TaRh2 (space group Cmmm) by AM05 (remark: doubtful: it includes the strain energy of another functional's geometry) → formation energy -0.6 eV per atom
YPt (space group Cmcm) by SevenNet-l3i5 (machine-learned potential) (remark: without LO-TO splitting) → highest zone-center phonon frequency 147 cm⁻¹
rock-salt SrO (space group Fm-3m) by DFT (PBEsol) → bulk modulus 94 GPa [experimental value: bulk modulus 87.3 GPa (298 K, adiabatic)]
NaBrCl2 (space group R-3m) by DFT-LDA → hole mass (harmonic mean over directions) 1.373 m_e
Cu2InGaSe2Te2 (space group C2), -1.5% biaxial strain in the (001) plane by r2SCAN meta-GGA → lowest optical phonon at the zone centre (negative if imaginary) 54.45 cm⁻¹
NbWSe4 (space group P2/m) by DFT-LDA → density of states within about 0.2 eV of the Fermi level 0.514 states/eV per atom
LN-type ZnSnO3, +2% biaxial strain in the (11-20) plane by BLYP → volume 12 Å³ per atom
Hg3NI3 (space group Pm) by DFT (PBEsol) (remark: doubtful: the gap is so narrow that the bands may be crossed or inverted) → calculated smallest direct gap 0.026 eV
LiH (space group R3m), -4.5% biaxial strain in the (0001) plane, other dimensions held by r2SCAN meta-GGA → mean distance to the nearest neighbour 1.944 Å, shortest distance from Li to its first shell of neighbours 1.935 Å, longest distance from Li to its first shell of neighbours 2.005 Å
HfZrNi4B4 (space group Cmmm) by HSE06 hybrid DFT → volume 10 Å³ per atom
Ga3AlN4 (space group P3m1), -2.4% biaxial strain in the (0001) plane by GFN1-xTB (tight binding) → volume 12 Å³ per atom
TmBi2S4Br (space group P4/mmm) by HSE06 hybrid DFT → volume 27 Å³ per atom
LiTaO3 (space group Pm-3m) by SOGGA → lowest optical phonon at the zone centre (negative if imaginary) -225.1 cm⁻¹, mean electronic relative permittivity 5.319, long-wavelength refractive index (mean over directions) 2.306, birefringence (extraordinary less ordinary index) 0.000 [experimental value: LiTaO3 (R3c): electronic permittivity 4.5 (single crystal, in the basal plane, 300 K, infrared reflectivity fit), size of the birefringence 0.002 (at 632.8 nm); LiTaO3 (trigonal, R3c): refractive index 2.176 (at 633 nm)]
Zr2TiZn (space group P4_2/mmc), on the lattice of Zr2TiAu by DFT (PBEsol) → density of states within about 0.2 eV of the Fermi level 1.009 states/eV per atom
hexagonal CdSe, +0.5% biaxial strain in the (10-10) plane by PBEsol+D3(BJ) → volume 27 Å³ per atom [experimental value: unstrained CdSe (P63mc): volume 28.05 Å³/atom (diffraction)]
Hf2GaN (space group P63/mmc) by DFT (PBEsol) (remark: without LO-TO splitting) → highest zone-center phonon frequency 549 cm⁻¹